formula, space group, theory, remark, result, expt.
Gd(HF)(BF4)2F, P2_1/m, HSE06, -, calculated direct band gap 9.47 eV, -
SrCa2Te3, P-3m1, HSE06, -, calculated direct band gap 3.35 eV; bandgap calculated with spin–orbit coupling (SOC) 2.01 eV; calculated Eg^dir (with SOC) 3.13 eV, -
RbCeMgTe3, Cmcm, HSE06, -, calculated direct band gap 2.65 eV, -
Bi2Ge3Te6, R-3m, HSE06, -, calculated direct band gap 0.94 eV; bandgap calculated with spin–orbit coupling (SOC) 0.16 eV; calculated Eg^dir (with SOC) 0.16 eV, "band gap = 0.24 eV (0 K, intrinsic conductivity against temperature)"
Cs2Mg2InCl7, I4/mmm, r²SCAN+rVV10, -, calculated direct band gap 4.64 eV, -
SnBr2, P63/m, r²SCAN+rVV10, -, calculated direct band gap 2.72 eV; bandgap calculated with spin–orbit coupling (SOC) 2.64 eV, SnBr2 (Pnma): band gap = 3.4 eV
C24H24N2O12, P-1, HSE06, -, calculated direct band gap 2.15 eV; bandgap calculated with spin–orbit coupling (SOC) 2.16 eV, -
CaSnSiS4, P2_1/m, HSE06, -, calculated direct band gap 2.72 eV; bandgap calculated with spin–orbit coupling (SOC) 2.54 eV; calculated Eg^dir (with SOC) 2.69 eV, -
Cs3Ho3US8, R-3m, HSE06, 4f levels left out, calculated direct band gap 2.62 eV, -
La3AgGeS7, P6_3, HSE06, -, calculated direct band gap 3.02 eV; bandgap calculated with spin–orbit coupling (SOC) 2.80 eV, band gap = 2.5 eV (hexagonal)
In2(C2O4)3·6H2O, P2_1/c, r²SCAN+rVV10, -, calculated direct band gap 4.19 eV, -
K3Eu(BO3)2, Pnnm, r2SCAN, -, calculated direct band gap 0.35 eV, -
RbPbCrCl6, P312, r²SCAN+U+rVV10, -, calculated direct band gap 2.51 eV; bandgap calculated with spin–orbit coupling (SOC) 2.46 eV, -
ZnCo2Cl6 (zinc cobalt chloride), C2/c, HSE06, -, calculated direct band gap 4.57 eV, -
RaAuO2, C2/m, HSE06, -, calculated direct band gap 2.82 eV; bandgap calculated with spin–orbit coupling (SOC) 2.44 eV; calculated Eg^dir (with SOC) 2.80 eV, -
YCrOSe2, C2/m, HSE06, -, calculated direct band gap 1.16 eV, -